First-principles data

SevenNet-0 (machine-learned potential) predicts that MgZr$_{3}$ (space group Fmmm) has an average volume per atom of 22.6 A^3/atom.

rVV10 predicts that Lu$_{2}$CAt$_{2}$ (space group P$\bar{3}$m1) has an average volume per atom of 27.2 A^3/atom.

PBE0-1/3 predicts that Ca$_{2}$ScIn$_{3}$O$_{8}$ (space group Cm) has an average volume per atom of 12.3 A^3/atom.

SevenNet-l3i5 (machine-learned potential) predicts that Al$_{4}$Zr$_{3}$O$_{12}$ (space group R$\bar{3}$) has an average volume per atom of 10.8 A^3/atom.

HSE gives cubic YMn3Ga4O12 (space group Im-3) (remark: not the ground state) an average volume per atom of 9.9 A^3/atom.

r²SCAN predicts that Sr3BeN2O (space group P4/mmm) has an average volume per atom of 17.2 A^3/atom.

GGA-PBEsol predicts that Ti$_{4}$Mn$_{2}$Rh$_{4}$Au$_{2}$Al$_{3}$Ga (space group Fmm2) has an average volume per atom of 14.0 A^3/atom.

optB88-vdW gives NbMoSe$_{4}$ (space group Pmma) an average volume per atom of 22.0 A^3/atom.

r²SCAN gives SrCaTi$_{2}$O$_{6}$ (space group I$\bar{4}$2m) an average volume per atom of 11.6 A^3/atom.

r²SCAN gives SrAuBi (space group F$\bar{4}$3m) an average volume per atom of 30.3 A^3/atom. In the lab, SrAuBi (P63/mmc) shows a volume of 28.80 Å³/atom (diffraction).

PET-OMat-S (machine-learned potential) predicts that PbHfO3 (space group R-3) has an average volume per atom of 18.0 A^3/atom. In the lab, PbHfO3 (Pbam) shows a volume of 14.12 Å³/atom (diffraction).

GGA-PBEsol predicts that B31 RhGe has an average volume per atom of 14.8 A^3/atom. As measured, it has a volume of 15.01 Å³/atom (diffraction).

GGA-PBEsol gives Zr$_{2}$AlC (space group R$\bar{3}$m) an average volume per atom of 16.9 A^3/atom.

HSE predicts that Mg$_{3}$Zn$_{3}$S$_{5}$Se (space group P1) has an average volume per atom of 21.8 A^3/atom.

mBEEF gives Li$_{2}$MgCoF$_{6}$ (space group R3) an average volume per atom of 10.2 A^3/atom.

LDA predicts that Ga4Te2SeS (space group Pm) has an average volume per atom of 25.6 A^3/atom.

EAM (force field) predicts that Ti$_{5}$Pt$_{4}$Pd (space group P4/mmm) has an average volume per atom of 16.2 A^3/atom.

r²SCAN predicts that CoRh2SeS3 (space group R-3m) has an average volume per atom of 16.4 A^3/atom.

MACE-MPA-0 (machine-learned potential) gives Ba$_{4}$GaGe$_{7}$ (space group P$\bar{6}$m2) an average volume per atom of 29.2 A^3/atom.

rVV10 gives Ta$_{3}$Te$_{2}$ (space group I4/mmm) an average volume per atom of 23.2 A^3/atom.

MACE-MPA-0 (machine-learned potential) gives Hf$_{3}$O (space group P6$_{3}$22) an average volume per atom of 17.2 A^3/atom.

HSE predicts that MgZn2HgTe4 (space group I-4) has an average volume per atom of 31.6 A^3/atom.

r2SCAN+rVV10 gives La$_{2}$Ni$_{2}$Au (space group Cmmm) an average volume per atom of 21.1 A^3/atom.

HSE06+D3 gives ScSbSe$_{3}$ (space group P2$_{1}$/m) an average volume per atom of 26.6 A^3/atom.

r²SCAN gives Co3NiB4 (space group Cm) an average volume per atom of 7.7 A^3/atom.

rVV10 predicts that NbSn$_{3}$S$_{8}$ (space group P2/m) has an average volume per atom of 23.2 A^3/atom.

r²SCAN gives Y7Pd2Se2 (space group Imm2) an average volume per atom of 25.7 A^3/atom.

LDA predicts that CsRbRuCl$_{4}$Br$_{2}$ (space group I$\bar{4}$m2) has an average volume per atom of 26.3 A^3/atom.

PET-OMat-S (machine-learned potential) gives Sc2ZrN3 (space group P-3m1) an average volume per atom of 11.7 A^3/atom.

MACE-MPA-0 (machine-learned potential) gives SrCu$_{2}$Se$_{2}$ (space group P$\bar{3}$m1) an average volume per atom of 21.5 A^3/atom.

HSE gives RbF$_{2}$ (space group I4/mmm) an average volume per atom of 19.7 A^3/atom.

HSE predicts that MgAl$_{2}$Se$_{3}$S (space group Cm) has an average volume per atom of 24.4 A^3/atom.